Q: What does r2SCAN+D3(BJ) give for a V<sub>O</sub> (q = 0) center (next to 2 Cd and 4 Mg) in ZnCdMgO<sub>3</sub> (P2/m) (24 atoms/cell)?
A: The calculated widest gap near the Fermi level is 1.710 eV and the calculated gap between filled and empty levels is 1.710 eV.

Task: estimate the DFT (PBEsol) result for InIrY<sub>2</sub> (P4/mmm).
Answer: formation energy -0.68 eV per atom

Task: estimate the DFT (PBEsol) result for a Cu<sub>Ni</sub> center in NiRh<sub>2</sub>Sc (P4/mmm) (substituted fraction x = 1/8).
Answer: substitution energy 0.10 eV

Q: What does DFT (PBEsol) give for Hf4Cu3AgGe8 (I-42m)?
A: The calculated band gap is 0.00 eV.

Q: What does r2SCAN-L give for HgNa<sub>3</sub>F<sub>6</sub> (R3) (remark: doubtful: the average over energy may be far from the value at the Fermi level itself, and can even change the other way)?
A: The density of states within about 0.4 eV of the Fermi level is 0.551 states/eV per atom.

Q: What does r2SCAN meta-GGA give for Ge substituting for As in Sc4AsSb3 (Cmmm) (1 in 4)?
A: The lattice constant a is 8.209 Å, the lattice constant b is 11.57 Å, the lattice constant c is 4.080 Å, the mean distance from the doped site to its 6 nearest neighbours is 2.797 Å and the change in volume per atom is 0.211 %.

Task: estimate the r2SCAN meta-GGA result for a (1 1 0) slab of chalcopyrite SnCdSb<sub>2</sub> (18.4 Å thick film).
Answer: electron affinity 4.40 eV

Task: estimate the r2SCAN meta-GGA result for Ba substituting for K in KNaTa2O6 (Fm-3m) (1 in 4).
Answer: lattice constant a 7.964 Å, mean distance from the doped site to its 12 nearest neighbours 2.802 Å and change in volume per atom 1.071 %

Task: estimate the DFT (PBEsol) result for a neutral C interstitial in La4Sn3 (I-43d) (28-atom cell, Sn-rich).
Answer: formation energy 1.53 eV

Task: estimate the HSE06 hybrid DFT result for Br substituting for O (site 1 of 3) in beta-Y2Si2O7 (C2/m) (1 in 21).
Answer: lattice constant a 7.049 Å, lattice constant b 8.955 Å, lattice constant c 4.801 Å, mean distance from the doped site to its 2 nearest neighbours 2.927 Å and change in volume per atom 3.443 %

Q: What does HSE12s give for Mg substituting for Zn in Mn6ZnGeN2 (P4/mmm) (1 in 4)?
A: The net spin moment of the cell is 100.2 μB and the largest spin moment on one atom is 4.020 μB.

Q: What does HSE06 hybrid DFT give for a (1 0 0) slab of Al<sub>4</sub>PAs<sub>2</sub>Sb (I-42m) (11.5 Å thick film)?
A: The ionization potential is 5.32 eV.

Task: estimate the HISS result for a (100) film of SrO2 (about 10 Å thick, with S for the outermost O).
Answer: calculated band gap 3.93 eV

Task: estimate the HISS result for a (1 1 0) slab of zincblende beryllium oxide (10.8 Å thick film).
Answer: ionization potential 9.13 eV

Task: estimate the DFT (PBEsol) result for Hf2TlC (P63/mmc).
Answer: density of states within about 0.4 eV of the Fermi level 0.271 states/eV per atom

Task: estimate the DFT (PBEsol) result for a (10-11) film of CoNi2Al2 (about 9 Å thick (on the ordered crystal's own axes), with In for the outermost Al).
Answer: density of states within about 0.2 eV of the Fermi level 0.967 states/eV per atom

Q: What does DFT (PBEsol) give for W<sub>6</sub>V<sub>7</sub>Nb (Pm)?
A: The volume is 14.4 Å³ per atom.

Q: What does DFT (PBEsol) give for a Mg<sub>Ge</sub> center in Y<sub>5</sub>Ge<sub>3</sub> (P6<sub>3</sub>/mcm) (substituted fraction x = 1/12)?
A: The density of states within about 0.4 eV of the Fermi level is 0.749 states/eV per atom.

Task: estimate the MACE-MPA-0 (machine-learned potential) result for a V<sub>Sb</sub> (q = 0) center (next to 1 Ga and 3 In) in Ga<sub>3</sub>InP<sub>2</sub>Sb<sub>2</sub> (R3m) (pure-element reservoirs, 32-atom supercell).
Answer: formation energy 0.20 eV

Q: What does HSE06 hybrid DFT give for AgCuIn2Se4 (I-42m)?
A: The calculated widest gap near the Fermi level is 0.660 eV and the calculated gap between filled and empty levels is 0.660 eV.
Experimentally, AgCuIn2Se4 (alloy, I-42d) has a band gap of 1.09 eV (film, 300 K, optical transmission).

Q: What does r2SCAN+D3(BJ)-ATM give for a F<sub>i</sub> (q = 0) center in AlInPAs (I2<sub>1</sub>2<sub>1</sub>2<sub>1</sub>) (pure-element reservoirs, 32-atom supercell) (remark: doubtful: it includes the strain energy of another functional's geometry)?
A: The formation energy is -2.12 eV.

Task: estimate the r2SCAN+D3(BJ)+SOC result for a W<sub>Ta</sub> center (14-fold site) in Cu<sub>2</sub>Ta<sub>3</sub> (I4/mmm) (W doping level: 16.7%).
Answer: density of states within about 0.4 eV of the Fermi level 0.495 states/eV per atom

Task: estimate the r2SCAN+D3(BJ) result for a H<sub>i</sub> (q = 0) center in CsHSe (R3m) (36 atoms/cell).
Answer: net spin moment of the cell 1 μB

Q: What does vdW-DF3-opt2 give for a H<sub>i</sub> (q = 0) center in filled skutterudite Pt<sub>4</sub>LaGe<sub>12</sub> (34 atoms/cell)?
A: The density of states within about 0.4 eV of the Fermi level is 0.442 states/eV per atom.